Calculated properties

According to DFT-PBEsol, MnPtPd2 (space group P4/mmm, tetragonal) has an incompressibility of 203 GPa.

According to WC, chalcopyrite cadmium silicon arsenide (space group I-42d, tetragonal) (-2.25% biaxial strain in the (100) plane) has a theoretical direct gap Eg,dir of 0.636 eV. Measurements on unstrained CdSiAs2 (I-42d) find a band gap of 1.55 eV.

At the DFT-HSE06 level, Ta2NbGa2 (space group P4/mbm) shows a stiffness matrix element C33 of 293.6 GPa, a stiffness matrix element C44 of 149.3 GPa, a VRH Poisson's ratio of 0.254, a vL (polycrystal) of 5.408 km/s, a transverse wave speed cT in a polycrystalline solid of 3.107 km/s and a Debye temperature from elastic constants of 403.4 K.

According to DFT-r2SCAN, Cs4CdAs2 (space group R-3m) has a stiffness matrix element C13 of 6.23 GPa, a stiffness matrix element C33 of 28.17 GPa, a stiffness matrix element C44 of 3.31 GPa, a VRH Poisson's ratio of 0.318, a vL (polycrystal) of 2.231 km/s and a transverse wave speed cT in a polycrystalline solid of 1.153 km/s.

According to r2SCAN0, chalcopyrite copper aluminum diselenide (+1% uniaxial strain along [001], other dimensions held) has a theoretical energy gap of 3.22 eV. Experiment gives unstrained CuAlSe2 (chalcopyrite, I-42d) a band gap of 2.67 eV (298 K).

According to DFT-PBEsol, MgAuP (space group P63/mmc, hexagonal) has an E_f of -0.32 eV per atom.

At the mBEEF level, LaYMn2Al6 (space group Fm-3m, cubic) shows a theoretical energy gap of 0.00 eV.

According to rev-vdW-DF2, Al2B5N4As3 (space group R3m) has an E_f of -0.28 eV per atom.

According to DFT-PBEsol, BeZnSe2 (space group Cm) (+0.8% uniaxial strain along [010]) has an average volume per atom of 19.6 Å³ per atom.

According to rev-vdW-DF2, H4Hg2P2BrCl (space group Pmm2, orthorhombic) has an average volume per atom of 20.5 Å³ per atom.

According to DFT (LDA), HgPbS2 (space group P-4m2, tetragonal) has an average volume per atom of 28.7 Å³ per atom.

At the DFT-HSE06 level, La2YO2 (space group I4/mmm, tetragonal) shows a theoretical energy gap of 0.00 eV.

At the v2-sregTM level, GdZnAsO (space group P4/nmm, tetragonal) shows a magnetic moment per atom of 1.75 Bohr magnetons per atom.

At the DFT-PBEsol level, Co3Si (space group Fm-3m) shows a density of states within about 0.2 eV of the Fermi energy of 1.362 states/eV per atom, a mean carrier speed at the Fermi energy of 2.009 10⁵ m/s, a spin polarisation in the vicinity of the Fermi level of -68.90 % and a maximum spin magnetic moment on a single atom of 1.453 μB.

According to DFT-HSE06, Ag4Au5Zn (space group P2/m, monoclinic) has an average volume per atom of 17.3 Å³ per atom.

At the DFT-PBEsol level, AgSc2CSn (space group P4/mmm, tetragonal) shows a mass density of 6.254 g cm⁻³, a mean distance to the closest neighbouring atom of 2.393 Å, a lattice parameter a of 4.466 Å, a cell parameter along the c axis of 4.373 Å and a mean Ag-site bond distance (CN = 2) of 2.186 Å.